DFT-PBEsol run on ZrSSe, sheet, on the lattice of SnSSe (remark: without LO-TO splitting) finished: highest optical phonon frequency at Γ = 312 1/cm
PET-OMAD-S (machine-learned potential) run on In4Ga2P3As3 [Cm] (remark: without LO-TO splitting) finished: highest optical phonon frequency at Γ = 325 1/cm
CHGNet 0.3.0 (machine-learned potential) run on SrCaZrVO₆ [Pmmm, orthorhombic] (remark: without LO-TO splitting) finished: highest optical phonon frequency at Γ = 838 1/cm
PET-OMAD-S (machine-learned potential) run on Cd₂AsCl [R3m, rhombohedral], +2.4% biaxial strain in the (0001) plane, other dimensions held (remark: without LO-TO splitting) finished: highest optical phonon frequency at Γ = 209 1/cm
DFT-PBE run on NaICl₂ [R-3m, rhombohedral] (remark: without LO-TO splitting) finished: highest optical phonon frequency at Γ = 236 1/cm
MACE-MPA-0 (machine-learned potential) run on MgHgZn2Te4 [P-4m2] (remark: without LO-TO splitting) finished: highest optical phonon frequency at Γ = 256 1/cm
PBE+D3(BJ) run on cubic rubidium sulphide, at 2 GPa (remark: without LO-TO splitting) finished: highest optical phonon frequency at Γ = 176 1/cm
SevenNet-0 (machine-learned potential) run on SnHfO₃ [I4/m, tetragonal] (remark: without LO-TO splitting) finished: highest optical phonon frequency at Γ = 745 1/cm
MACE-MPA-0 (machine-learned potential) run on manganese diboride [P6/mmm, hexagonal], -1.2% biaxial strain in the (11-20) plane (remark: not the ground state; without LO-TO splitting) finished: highest optical phonon frequency at Γ = 895 1/cm
PET-OMat-S (machine-learned potential) run on RbN₂ [I4/mmm, tetragonal], +1.5% biaxial strain in the (100) plane (remark: without LO-TO splitting) finished: highest optical phonon frequency at Γ = 1935 1/cm
DFT-PBE run on trigonal Te [P3121], -1% biaxial strain in the (0001) plane (remark: without LO-TO splitting) finished: highest optical phonon frequency at Γ = 128 1/cm; vs measured: unstrained Te (crystalline tellurium, P3121): highest zone-centre phonon 142 cm⁻¹ (Raman scattering)
DFT-PBEsol run on HgZn₂SeTe₂ [P3m1, trigonal], -2.4% biaxial strain in the (0001) plane (remark: without LO-TO splitting) finished: highest optical phonon frequency at Γ = 218 1/cm
PET-OMat-S (machine-learned potential) run on half-Heusler NiFeSb (remark: not the ground state; without LO-TO splitting) finished: highest optical phonon frequency at Γ = 221 1/cm
PET-MAD-S 1.6+D3(BJ) (machine-learned potential) run on Bi₃SbSe₆ [R3m, rhombohedral] (remark: without LO-TO splitting) finished: highest optical phonon frequency at Γ = 201 1/cm
SevenNet-0 (machine-learned potential) run on InBP₂ [P-4m2, tetragonal], +3% biaxial strain in the (001) plane (remark: without LO-TO splitting) finished: highest optical phonon frequency at Γ = 597 1/cm
DFT-PBE run on Ruddlesden-Popper barium orthoplumbate, +3.6% shear strain between [001] and [110] (remark: without LO-TO splitting) finished: highest optical phonon frequency at Γ = 519 1/cm
DFT-r2SCAN run on B2 MgSc [Pm-3m, cubic], -1% uniaxial strain along [110] (remark: without LO-TO splitting) finished: highest optical phonon frequency at Γ = 273 1/cm
PET-OMat-S (machine-learned potential) run on AgIn₂Bi [P4/mmm, tetragonal] (remark: without LO-TO splitting) finished: highest optical phonon frequency at Γ = 86 1/cm
MACE-MPA-0 (machine-learned potential) run on titanium monocarbide [P6₃mc, hexagonal], on the lattice of SnC (remark: without LO-TO splitting) finished: highest optical phonon frequency at Γ = 373 1/cm
PET-OMat-S (machine-learned potential) run on GaAlAsSb [R3m], +1% uniaxial strain along [0001] (remark: without LO-TO splitting) finished: highest optical phonon frequency at Γ = 312 1/cm
PET-OMat-S+D3(BJ) (machine-learned potential) run on zinc blende aluminium phosphide [F-43m, cubic], +2.4% uniaxial strain along [110] (remark: without LO-TO splitting) finished: highest optical phonon frequency at Γ = 440 1/cm; vs measured: unstrained AlP (F-43m): zone-centre TO phonon 54.6 meV (300 K)
PBE+D3(BJ) run on HfSSe [P2/m, monoclinic] (remark: without LO-TO splitting) finished: highest optical phonon frequency at Γ = 311 1/cm
GFN1-xTB (tight binding) run on ordered Ga₀.₄Al₀.₆As₀.₈Sb₀.₂ [R3m, rhombohedral] (remark: without LO-TO splitting) finished: highest optical phonon frequency at Γ = 395 1/cm
DFT-PBEsol run on ordered Mg₀.₂₅Zn₀.₇₅O [P3m1, trigonal], +2% biaxial strain in the (0001) plane, other dimensions held (remark: without LO-TO splitting) finished: highest optical phonon frequency at Γ = 558 1/cm